[r²SCAN] intermetallic Ca2Rh2Mg [Immm, #71] (remark: without LO-TO splitting): top optical phonon = 300 cm-1
[MACE-MPA-0 (machine-learned potential)] WPd4 [I4/m] (remark: without LO-TO splitting): top optical phonon = 200 cm-1
[r²SCAN] GaSn3C3N [Pm] (remark: without LO-TO splitting): top optical phonon = 700 cm-1
[PBEsol] intermetallic HfZrZnIn [I4/mmm, #139] (remark: without LO-TO splitting): top optical phonon = 205 cm-1
[r²SCAN] CuAl2AsTe2 [I-4m2, #119] (remark: without LO-TO splitting): top optical phonon = 369 cm-1
[PBEsol] In2Sc2AlN5 [R3m] (remark: without LO-TO splitting): top optical phonon = 661 cm-1
[HSE06] intermetallic TaV2Mo5 [I4/mmm, #139], on the lattice of TaNb2Mo5 (remark: without LO-TO splitting): top optical phonon = 298 cm-1
[PBEsol] CaHfPt2 [P4/mmm] (remark: without LO-TO splitting): top optical phonon = 204 cm-1
[PBEsol] zinc aluminum selenide [I-4, #82] (remark: without LO-TO splitting): top optical phonon = 373 cm-1
[HSE06] Na2SrSnBr6 [R3] (remark: without LO-TO splitting): top optical phonon = 153 cm-1
[PBEsol] CsRbK2Au2Sb2 [Pm, #6], -1% biaxial strain in the (001) plane (remark: without LO-TO splitting): top optical phonon = 181 cm-1
[PET-MAD-S 1.6 (machine-learned potential)] BaSr3SiGe3 [Pmm2] (remark: without LO-TO splitting): top optical phonon = 265 cm-1
[HSE06+D3] CBrN [Pmmn, #59] (remark: without LO-TO splitting): top optical phonon = 2332 cm-1; vs experiment: highest zone-centre phonon 2190 cm⁻¹ (polycrystal, 78 K, Raman)
[r²SCAN] Ag8SF6 [R-3], +1.5% biaxial strain in the (10-10) plane (remark: without LO-TO splitting): top optical phonon = 354 cm-1
[r²SCAN] GeSi6C [R3m, #160], +2.4% uniaxial strain along [1-100] (remark: without LO-TO splitting): top optical phonon = 742 cm-1
[r²SCAN] intermetallic Cr4Ru [I4/m, #87], +1% biaxial strain in the (001) plane (remark: without LO-TO splitting): top optical phonon = 302 cm-1
[PBEsol] intermetallic MoIr2Al [P4/mmm, #123] (remark: without LO-TO splitting): top optical phonon = 372 cm-1
[HSE06] Ni2Ga2Al [P-3m1], +1% biaxial strain in the (0001) plane (remark: without LO-TO splitting): top optical phonon = 337 cm-1
[HSE12] MoPt2-type WPt2, +3% biaxial strain in the (001) plane, other dimensions held (remark: without LO-TO splitting): top optical phonon = 183 cm-1
[PBEsol] Al3As2Sb [I-4m2, #119] (remark: without LO-TO splitting): top optical phonon = 366 cm-1
[r²SCAN] lanthanum aluminum silicide LaAl2Si2 [P-3m1, #164], +2% biaxial strain in the (0001) plane (remark: without LO-TO splitting): top optical phonon = 346 cm-1
[PBEsol] potassium cadmium tin bromide K2CdSnBr6 [R3, #146] (remark: without LO-TO splitting): top optical phonon = 157 cm-1
[r²SCAN] MgCdH2O2F2 [Pm] (remark: without LO-TO splitting): top optical phonon = 3632 cm-1
[PET-OMAD-S (machine-learned potential)] ordered InAs0.4Sb0.6 [R3m, #160], -0.75% biaxial strain in the (11-20) plane (remark: without LO-TO splitting): top optical phonon = 210 cm-1
[HSE06+D3(BJ)] niobium(IV) selenide [R-3m, #166] (remark: without LO-TO splitting): top optical phonon = 340 cm-1
[PBEsol] Sn2CN4 [Aea2], +2.4% uniaxial strain along [001] (remark: without LO-TO splitting): top optical phonon = 2159 cm-1
[PET-OMat-S (machine-learned potential)] intermetallic ScZrCoZn [P4mm, #99], +1.5% shear strain between [001] and [100] (remark: without LO-TO splitting): top optical phonon = 235 cm-1
[PET-MAD-S 1.6 (machine-learned potential)] intermetallic TiTaWRu3 [P3m1, #156] (remark: without LO-TO splitting): top optical phonon = 230 cm-1
[AM05] CrB-type YGe [Cmcm] (remark: without LO-TO splitting): top optical phonon = 213 cm-1
[PBEsol] ordered Cs0.5Na2.5Bi [P3m1, #156] (remark: without LO-TO splitting): top optical phonon = 192 cm-1
[HSE06] scandium hafnium nitride Sc3HfN4 [Cmmm, #65] (remark: without LO-TO splitting): top optical phonon = 649 cm-1
[MACE-MPA-0 (machine-learned potential)] sodium lithium silver iodide NaLi2AgI4 [I-42m, #121] (remark: without LO-TO splitting): top optical phonon = 239 cm-1